First-principles data

LiMg2Zn [Fm-3m]
functional: MACE-MPA-0 (machine-learned potential)
Voigt–Reuss–Hill shear modulus: 23.38 GPa
Young's modulus (Voigt–Reuss–Hill average): 57.08 GPa
elastic stiffness constant C11: 47.42 GPa
elastic stiffness constant C12: 27.44 GPa
elastic stiffness constant C44: 40.81 GPa
VRH Poisson's ratio: 0.221

NbP [I41md]
functional: PBEsol
Voigt–Reuss–Hill shear modulus: 109.8 GPa
Young's modulus (Voigt–Reuss–Hill average): 279.1 GPa
elastic stiffness constant C11: 345.3 GPa
elastic stiffness constant C12: 175.0 GPa
elastic stiffness constant C13: 127.5 GPa
elastic stiffness constant C33: 293.7 GPa
experiment: C11 350 GPa (tetragonal non-centrosymmetric, single crystal, 77 K, ultrasound pulse-echo), C33 270 GPa (tetragonal non-centrosymmetric, single crystal, 77 K, ultrasound pulse-echo)

TaCr3Si4 [R3]
functional: MACE-MPA-0 (machine-learned potential)
Voigt–Reuss–Hill shear modulus: 86.57 GPa
Young's modulus (Voigt–Reuss–Hill average): 224.6 GPa
elastic stiffness constant C11: 279.6 GPa
elastic stiffness constant C12: 119.7 GPa
elastic stiffness constant C13: 130.0 GPa
elastic stiffness constant C33: 354.8 GPa

Mn2PtNi5 [P4/mmm]
functional: PET-OMat-S (machine-learned potential)
Voigt–Reuss–Hill shear modulus: 91.53 GPa
Young's modulus (Voigt–Reuss–Hill average): 232.1 GPa
elastic stiffness constant C11: 241.9 GPa
elastic stiffness constant C12: 129.0 GPa
elastic stiffness constant C13: 131.6 GPa
elastic stiffness constant C33: 234.0 GPa